compound & symmetry & system & experiment & theory & remark & result \\
\hline
GaAl3N4 & P3m1 & - & - & DFT-LDA & - & volume 10 A^3/atom \\
tetragonal CuO (copper oxide) & P42/mmc, no. 131 & +2% strain along the [110] axis, no transverse cell relaxation & - & AM05 & - & min. optical phonon freq. at Γ (imag. as negative) 160.5 cm-1 \\
Mn2PI & R-3m & - & - & DFT (PBEsol) & not the ground state & net magnetization 1.3 μ_B/atom \\
orthorhombic Ni4As3Bi & Pmm2, no. 25 & [100] axis strained uniaxially by -0.5% & - & DFT (PBEsol) & - & density of states within about 0.2 eV of the Fermi energy 0.637 states/eV per atom \\
filled skutterudite LaFe4P12 & - & [111] axis strained uniaxially by -1.6% & - & PET-OMAD-S (machine-learned potential) & - & E_strained − E_unstrained 3.054 meV per atom; uniaxial stress (tension positive) -4.475 GPa \\
TaWS2Se2 & P-6m2 & - & - & DFT-LDA & - & density of states within about 0.2 eV of the Fermi energy 0.466 states/eV per atom \\
orthorhombic NbPF & Cmmm, no. 65 & - & - & MACE-MPA-0 (machine-learned potential) & doubtful: it relaxed to a cell whose proportions differ from the given one's by over 8% & volume 17 A^3/atom \\
hexagonal ordered Ta0.5Nb0.5C & P-6, no. 174 & keeping the TaNbN2 lattice & - & PET-MAD-S 1.6 (machine-learned potential) & without LO-TO splitting & ω_max(Γ) 826 cm-1 \\
IrTe2 & P-3m1 & +0.75% biaxial strain in the (11-20) plane & - & r2SCAN+D3(BJ) & - & ε_⊥ (normal to the (11-20) plane) -0.599 % \\
Mo2F5 & C2/c & - & - & PET-OMat-S (machine-learned potential) & not the ground state; doubtful: it relaxed to a cell whose proportions differ from the given one's by over 8% & polycrystalline shear modulus in the Voigt-Reuss-Hill approximation 14.51 GPa; modulus of elasticity (Hill average) 36.37 GPa; Voigt-Reuss-Hill Poisson ratio ν_VRH 0.254; longitudinal acoustic velocity (polycrystalline average) 3.307 km/s; transverse wave speed c_T in a polycrystalline solid 1.900 km/s; Debye temperature Θ_D from the average sound velocity 244.7 K \\
vacancy-ordered double perovskite Cs2HfI6 & - & - & - & r2SCAN meta-GGA & without LO-TO splitting & ω_max(Γ) 150 cm-1 \\
hexagonal Na3Sb & - & (0001)-plane biaxial strain: +0.8% & unstrained Na3Sb (Na3As type, P63/mmc): a = 5.355, c = 9.496 Å; unstrained Na3Sb (hexagonal, P63/mmc): density 2.67 g/cm³ (calculated from crystal structure) & DFT (PBEsol) & - & cell length a 5.358 angstrom; cell length c 9.441 angstrom; volumetric mass density 2.698 g/cm³; ⟨d_NN⟩ 3.115 angstrom; minimum distance from Sb to its nearest neighbors 3.094 angstrom; longest Sb–neighbour distance in the first coordination sphere 3.475 angstrom \\
tetragonal Ba3CoO4F & I4/mcm, no. 140 & - & - & PBE+U & - & net magnetization 0.0 μ_B/atom \\
tetragonal Ca2PbSnO6 (calcium lead tin oxide) & I4/m, no. 87 & pressure: 6 GPa & - & GLLB-SC & doubtful & hole effective mass m_h* harmonically averaged over directions 1.302 mₑ \\
trigonal ordered Si0.5Sn0.5 & P-3m1, no. 164 & - & - & DFT-LDA & - & mean Fermi velocity ⟨v_F⟩ 4.757 10⁵ m/s \\
awaruite (Ni3Fe) & - & (001)-plane biaxial strain: -4.5% & - & DFT (PBE) & - & calculated E_gap 0.0 eV \\
tetragonal PdRu2Si3 (palladium ruthenium silicide) & P4mm, no. 99 & - & - & SevenNet-l3i5 (machine-learned potential) & without LO-TO splitting & ω_max(Γ) 607 cm-1 \\
hexagonal ordered W0.5Mo0.5Te2 & P-6m2, no. 187 & - & - & rev-vdW-DF2 & - & C33 46.75 GPa; C44 20.83 GPa; Voigt-Reuss-Hill Poisson ratio ν_VRH 0.185 \\
YCl3 & P63/m & - & - & DFT (PBEsol) & without LO-TO splitting & ω_max(Γ) 268 cm-1 \\
rhombohedral Zr3CN & R-3, no. 148 & (0001)-plane biaxial strain: -3% & - & DFT (PBEsol) & - & ε_⊥ (normal to the (0001) plane) 2.211 % \\
orthorhombic ordered Ga0.8Al0.2P & Imm2, no. 44 & - & - & DFT (PBE) & - & volume 21 A^3/atom \\
trigonal WMoSTe3 & P3m1, no. 156 & - & - & rev-vdW-DF2 & - & volume 23 A^3/atom \\
TiNbS3Te & P3m1 & - & - & PBE+D3(BJ) & - & volume 20 A^3/atom \\
trigonal TiSiC2 & P3m1, no. 156 & +3% biaxial strain parallel to (0001), zero out-of-plane strain & - & DFT (PBEsol) & - & E_strained − E_unstrained 27.53 meV per atom; average in-plane stress (tensile positive) 12.02 GPa \\
Ag4InGe & P-6m2 & - & - & PET-MAD-S 1.6 (machine-learned potential) & - & E_f 0.1 eV atom⁻¹ \\
trigonal AsAlN2 & P3m1, no. 156 & - & - & DFT (PBEsol) & - & volume 14 A^3/atom \\
rutile TiO2 & P42/mnm & +2% uniaxial strain along [001] & - & Buckingham (force field) & - & E_strained − E_unstrained 4.503 meV per atom; uniaxial stress (tension positive) 7.082 GPa \\
Mn2AsCl & P4mm & - & - & rev-vdW-DF2 & - & highest spin moment of any atom 3.453 μB \\
monoclinic NaSb (sodium antimonide) & P21/c, no. 14 & -2.4% biaxial strain parallel to (100), zero out-of-plane strain & unstrained NaSb (P21/c): band gap 0.82 eV & r2SCAN meta-GGA & - & calculated minimum direct band gap 0.863 eV \\
h-ScN & P63/mmc, no. 194 & - & ScN (Fm-3m): volume 10.94 Å³/atom (diffraction) & PET-MAD-S 1.6 (machine-learned potential) & - & volume 13 A^3/atom \\
tetragonal ordered Si1.5Ge0.5C & I-4m2, no. 119 & - & - & revTPSS & - & density of states within about 0.2 eV of the Fermi energy 0.197 states/eV per atom \\
HfScAuGa & F-43m & on the lattice of LuScAuGa & - & DFT (PBEsol) & - & ⟨d_NN⟩ 2.958 angstrom; mean distance between the hafnium site and the 8 closest atoms 2.958 angstrom \\